Simulation summary

When zinc-blende InSb (space group F-43m) is calculated with HSEsol, the theoretical width of the largest electronic gap close to E_F is 0.521 eV and the theoretical highest occupied to lowest unoccupied eigenvalue gap is 0.521 eV. In the lab, InSb (F-43m) shows a band gap of 0.18 eV (sphalerite, at Γ).

We ran r²SCAN on the point defect H(O) in ringwoodite (Mg2SiO4) (1 out of 32) and found that its theoretical width of the largest electronic gap close to E_F is 4.315 eV and its theoretical highest occupied to lowest unoccupied eigenvalue gap is 1.502 eV. When undoped Mg2SiO4 (Pnma) is measured, the optical gap is 8.4 eV (optical absorption and reflectivity).

We ran HISS on the point defect Zn(Si) (site 1 of 2) in α-Si3N4 (1 out of 12) and found that its theoretical width of the largest electronic gap close to E_F is 4.687 eV, its theoretical highest occupied to lowest unoccupied eigenvalue gap is 1.270 eV, its cell spin magnetic moment is 2 Bohr magnetons and its largest on-site spin moment is 0.589 Bohr magnetons. Measurements on undoped Si3N4 (P31c) find an optical gap of 5.6 eV (powder, diffuse reflectance edge).

We ran GGA-PBEsol on the point defect In(Ti) in TiSi5C6 (space group R3) (1 out of 4) and found that its theoretical width of the largest electronic gap close to E_F is 1.386 eV and its theoretical highest occupied to lowest unoccupied eigenvalue gap is 0.000 eV.

When the point defect V(Zn)⁰ in BaZnCr2O8 (space group R-3) (48-atom simulation cell) is calculated with r2SCANh, the theoretical width of the largest electronic gap close to E_F is 3.134 eV, the theoretical highest occupied to lowest unoccupied eigenvalue gap is 0.084 eV, the cell spin magnetic moment is 2 Bohr magnetons and the largest on-site spin moment is 0.130 Bohr magnetons.

We ran HSE06 on the point defect As(P) (site 1 of 8) in ordered In0.625Al0.375P (space group Cm) (1 out of 16) and found that its theoretical width of the largest electronic gap close to E_F is 2.017 eV and its theoretical highest occupied to lowest unoccupied eigenvalue gap is 2.017 eV.

When the point defect V(Cl)⁰ (site 2 of 2) in KYIn2Cl6 (space group R3) (30-atom simulation cell) is calculated with HSE06, the theoretical width of the largest electronic gap close to E_F is 2.277 eV, the theoretical highest occupied to lowest unoccupied eigenvalue gap is 1.116 eV, the cell spin magnetic moment is 1 Bohr magnetons and the largest on-site spin moment is 0.130 Bohr magnetons.

We ran DD-RSH-CAM on CsKIn2I4 (space group P2/m) and found that its theoretical width of the largest electronic gap close to E_F is 3.743 eV and its theoretical highest occupied to lowest unoccupied eigenvalue gap is 3.743 eV.

We ran HISS on LaScO3 (space group P21/m) and found that its theoretical width of the largest electronic gap close to E_F is 6.040 eV and its theoretical highest occupied to lowest unoccupied eigenvalue gap is 6.040 eV. In experiments on LaScO3 (Pnma), the band gap is 6.0 eV (onset of optical conductivity).

When Mn2SCl2 (space group C2/m) is calculated with r2SCAN+rVV10, the theoretical width of the largest electronic gap close to E_F is 2.407 eV and the theoretical highest occupied to lowest unoccupied eigenvalue gap is 2.407 eV.

We ran r²SCAN on the point defect H(O) (site 1 of 2) in NaBaBO3 (space group C2/m) (1 out of 24) and found that its theoretical width of the largest electronic gap close to E_F is 3.282 eV and its theoretical highest occupied to lowest unoccupied eigenvalue gap is 1.139 eV.

When the point defect O(i)⁰ in RbCuCl3 (space group I4/mmm) (30-atom simulation cell) is calculated with LC-ωPBE (remark: doubtful), the theoretical width of the largest electronic gap close to E_F is 6.217 eV and the theoretical highest occupied to lowest unoccupied eigenvalue gap is 6.217 eV.